Computed values

We ran r2SCAN+rVV10 on VSnPt2Se6 in Pm and found that its enthalpy of formation is -0.57 eV atom⁻¹.

When VHfFeMgO6 in R3 (start: HSE06) is calculated with spin-polarised G0W0 from HSE06, the height of the lowest empty d state above the conduction band bottom from one-shot GW on top of HSE06 is 0.00 eV.

We ran DFT (r2SCAN) on TaZn in P63/mmc and found that its volume is 16.4 Å3/atom.

When Fe2SBr2 in C2/m is calculated with r2SCAN+rVV10, the volume is 22.4 Å3/atom.

When Tc2WSi in Fm-3m is calculated with DFT (r2SCAN), the net magnetic moment μ is 0.00 Bohr magnetons per atom.

When MnCo2Si in P4/mmm is calculated with DFT (r2SCAN), the enthalpy of formation is -0.41 eV atom⁻¹. As measured, MnCo2Si (Fm-3m) has a formation enthalpy of -169.6 kJ/mol (powder, 298 K, high-temperature direct synthesis calorimetry).

When Mn2Co2Al4B in P4/mmm is calculated with DFT (r2SCAN), the enthalpy of formation is -0.28 eV atom⁻¹.

We ran DFT (r2SCAN) on the (102) facet of chalcopyrite copper aluminium disulphide in I-42d and found that its γ_surf is 0.71 J/m^2.

When AlMn3NaO8 in R-3m is calculated with hybrid DFT (HSE06), the HSE06 Young's modulus is 108 GPa, the elastic shear modulus μ at the HSE06 level is 44 GPa, the B (HSE06) is 68 GPa and the ratio of Young's modulus to density is 30.2 GPa cm³/g.

When MoZrAlS5 in Pca21 is calculated with r2SCAN+rVV10, the net magnetic moment μ is 0.00 Bohr magnetons per atom.

When TaInF8 in P-1 is calculated with r2SCAN+rVV10, the enthalpy of formation is -3.21 eV atom⁻¹.

When Fe2PdSn in P3m1 is calculated with DFT (r2SCAN), the volume is 15.9 Å3/atom.

We ran r2SCAN+U on VAs2O6 in P-31m and found that its incompressibility is 166 GPa.

We ran DFT (r2SCAN) on Ag2Pd5Si3 in Cm and found that its calculated density is 9.17 g/cc, its ΔE vs. competing phases is 46 meV atom⁻¹, its crystal binding energy relative to isolated atoms is 4.49 eV atom⁻¹ and its total DOS at the Fermi energy is 0.23 per eV per atom.

When Ru3Se5F2 in P21 is calculated with r2SCAN+rVV10, the volume is 16.6 Å3/atom.

When CoSnO4 in P-1 is calculated with r2SCAN+U+rVV10, the net magnetic moment μ is 0.00 Bohr magnetons per atom.

We ran the RPA on formation and cohesion (on r2SCAN's orbitals) on Al3BC3 in Pnma and found that its RPA formation energy is -0.28 eV atom⁻¹ and its E_coh (RPA) is 5.51 eV atom⁻¹.

We ran PET-MAD, harmonic, on a structure that the potential relaxed and DFT didn't on AuIrO4 in R-3m and found that its frequency of the softest zone-centre optic mode with a machine-learning interatomic potential (negative when imaginary) is 92 1/cm, its ML-potential frequency of the top Gamma-point phonon excluding the LO shift is 746 1/cm, its lowest vibrational wavenumber among modes that double the unit cell (machine-learned force field, negative when imaginary) is 54 1/cm, its largest imaginary phonon frequency from a machine-learning potential (given as negative, 0 if none) is 0 1/cm, its highest phonon wavenumber calculated with a machine-learning force field is 754 1/cm and its first moment of the normalised phonon DOS from a machine-learned potential is 359 1/cm.

We ran DFT (r2SCAN) on Co2Mo2Zr3Si2 in P-6m2 (remark: the magnetic order is undecided) and found that its net magnetic moment μ is 0.40 Bohr magnetons per atom.

We ran GW (G0W0 from HSE06) on Mo6SrSe6 in P-1 and found that its calculated band-gap energy is 0.30 eV.

When Ca2SrH6 in Pnma is calculated with DFT (r2SCAN), the incompressibility is 45 GPa.

We ran DFT (r2SCAN) on Mn2CoGe in I-4m2 and found that its incompressibility is 126 GPa.

When Ru3TiB2 in C2/m is calculated with DFT (r2SCAN), the calculated density is 9.19 g/cc, the ΔE vs. competing phases is 43 meV atom⁻¹, the crystal binding energy relative to isolated atoms is 6.51 eV atom⁻¹ and the total DOS at the Fermi energy is 0.36 per eV per atom.

We ran r2SCAN+rVV10 on AuAs2P in I-42d and found that its net magnetic moment μ is 0.00 Bohr magnetons per atom.

We ran r2SCAN+DMFT at 600 K with a fixed double counting on Sn3Rh3Fe2Hf3 in Imm2 (double counting: fixed, bands: r2scan, kelvin: 600) and found that its DMFT magnetic-ion character of the band-edge states (lesser of the two edge values, 0 if there is no gap or a broad band defines it) is 0.00 %.

When AlRh5Y2B2 in P4/mbm is calculated with DFT (r2SCAN), the modulus of rigidity (G) is 91 GPa and the E is 235 GPa.

When IrZr4Si4 in C2/m is calculated with DFT (r2SCAN), the incompressibility is 164 GPa.

We ran r2SCAN+U on NaNiOsO4 in Pmc21 and found that its calculated band-gap energy is 0.00 eV.

When molybdenum mononitride (MoN) in P63/mmc is calculated with DFT (r2SCAN), the enthalpy of formation is -0.29 eV atom⁻¹. Measurements on MoN (phase not stated) find a formation enthalpy of -17 kcal/mol.

When VTi3C4 in Cmmm is calculated with DFT (r2SCAN), the volume is 9.8 Å3/atom.

We ran hybrid DFT (HSE06) on WNbAlMgN4 in P3m1 (remark: without spin-orbit coupling) and found that its calculated band-gap energy is 0.00 eV.

When WIn2O3 in P21/c is calculated with hybrid DFT (HSE06), the volume is 17.3 Å3/atom.